Simulation summary

* NiGa2O4 (Imma): r2SCAN+U modulus of rigidity 94 GPa, modulus of elasticity 245 GPa
* F1 Ga4 O7 Zn2 (R3m, #160): DFT (r2SCAN) theoretical density 5.89 g/cm³, decomposition energy ΔE_d (compound minus competing phases) 138 meV per atom, cohesive energy per atom 4.41 eV/atom, density of states at the Fermi level 0.07 per eV per atom
* ordered Ga0.5Al0.5F3 (Imma, #74): DD-r2SCANH with spin-orbit coupling lowest direct band-to-band transition energy minus band gap in DD-r2SCANH 0.15 eV
* Mn1 Ni1 Sn1 (F-43m, #216): r2SCAN, with independent particles film k at 193 nm 1.94, film refractive index at 193 nm 1.21, thickness giving an optical density (OD) of 3 at a wavelength of 193 nm 57 nm
* Al1 Li1 N4 V1 Y1 (I-4, #82): DFT (r2SCAN) theoretical density 4.08 g/cm³, decomposition energy ΔE_d (compound minus competing phases) 76 meV per atom, cohesive energy per atom 5.47 eV/atom
* N3 W1 Y1 (C2/c, #15): a learned potential, Reuss's bound at 300 K, on a structure that the potential relaxed and DFT didn't Reuss bulk modulus at 300 K from a machine-learning interatomic potential 41.3 GPa
* vanadium(V) oxide (Pmmn, #59): G₀W₀@r2SCAN, with spin-orbit coupling where it matters, averaged at 300 K, over all directions ⟨m_e*⟩ (G₀W₀) 4.46 mₑ
* In1 S2 Sn1(110) slab (P4/mmm, #123): r2SCAN+rVV10 electron work function 4.07 eV
* LiUCo2B8 (Pmc21): DFT (r2SCAN) theoretical density 6.93 g/cm³, decomposition energy ΔE_d (compound minus competing phases) 70 meV per atom, cohesive energy per atom 5.83 eV/atom, density of states at the Fermi level 0.20 per eV per atom
* K1 Mo1 O6 V1 (Cm, #8): r2SCAN+rVV10 K_0 66 GPa
* Li2CdZnGa6As8 (Pmm2): r2SCAN+rVV10 net spin moment 0.00 μ_B/atom
* As2 Be3 Po2 Si1 (P-4m2, #115): r2SCAN+rVV10 calculated E_gap 0.55 eV
* B1 Nb6 Ti2(010) slab (Cmcm, #63): DFT-PBEsol specific surface energy 2.17 J/m²
* CdInGaSnO6 (R3), temperature: 300, bands: hse06, carriers: electrons, doping: 19: strained cells' levels (r2SCAN, without spin-orbit coupling) deformation potential Ξ of the conduction band 7.1 eV
* Be1 Ga1 N1 S1 (Pca2_1, #29): DFT (r2SCAN) atomic volume 12.7 Å³ per atom
* lutetia (C2/c, #15): hybrid DFT (HSE06) calculated direct band gap 4.73 eV, theoretical density 9.36 g/cm³ [experiment: Lu2O3 (Ia-3): band gap = 5.5 eV (optical edge); Lu2O3 (cubic, Ia-3): density = 9.41 g/cm³ (298 K)]